Calculated properties

With rVV10, we obtain for rhombohedral ZrSe₂ (#166) (in the unit cell of ZrS₂) (remark: without LO-TO splitting) a top optical phonon of 268 cm⁻¹.
Calculations on cubic Cu₃SbS₄ (#215) with SevenNet-0 (machine-learned potential) yield a volume of 19.8 Å³ per atom. When Cu3SbS4 (I-42m) is measured, the volume is 19.49 Å³/atom (diffraction).
With PBEsol, we obtain for orthorhombic CaB₂Se₄ (#66) an elastic Debye temperature of 306.1 K.
Calculations on monoclinic Be₂Si₂PSb₃ (#5) with PBEsol0+SOC yield a theoretical smallest direct gap of 1.687 eV.
With r2SCAN, we obtain for tetragonal Ag₅BrI₄ (#139) (-1% (110) biaxial strain) (remark: without LO-TO splitting) a top optical phonon of 126 cm⁻¹.
Calculations on AuGaO2 (R-3m) with LDA yield a density of states within about 0.2 eV of the Fermi level of 0.085 states/eV per atom.
Calculations on triclinic Cu₂InBTeSe₃ (#1) with HSE06 yield a highest zone-centre vibration of the computed cell of 554.7 cm⁻¹ and an energy of mixing from Cu2InBSe4 and Cu2InBTe4 in the I-4 structure of 13.16 meV/atom.
Calculations on tetragonal Ti₂Ir₂NiCuAl₂ (#115) with MS-PBEl yield a volume of 13.7 Å³ per atom.
Calculations on tetragonal CaZnIn (#139) with r2SCAN yield a resistivity times mean free path, ρλ (along c) of 24.68 10⁻¹⁶ Ω m².
With GW (G0W0@r²SCAN), we obtain for GaAl3N4 (P-4m2) a theoretical smallest direct gap of 4.886 eV. Experimentally, Al0.75Ga0.25N (alloy, wurtzite, P63mc) has a band gap of 5.25 eV (film, 300 K, deep-UV photoluminescence).
With r2SCAN, we obtain for orthorhombic PdAg₅ (#65) (+0.8% (100) biaxial strain) a lattice constant a of 4.053 Å, a lattice constant b of 12.21 Å, a lattice constant c of 4.098 Å, a density of 10.58 g/cm³, a mean distance to the nearest neighbour of 2.857 Å and a shortest distance from Pd to its first shell of neighbours of 2.860 Å.
Calculations on trigonal SrZnCu₂As₂ (#164) with HSE06 (remark: doubtful: the cell is unstable against strain in DFT) yield an elastic constant C11 of 148.5 GPa, an elastic constant C12 of 64.18 GPa, an elastic constant C13 of 31.75 GPa, an elastic constant C33 of 119.6 GPa and an elastic constant C44 of -64.81 GPa.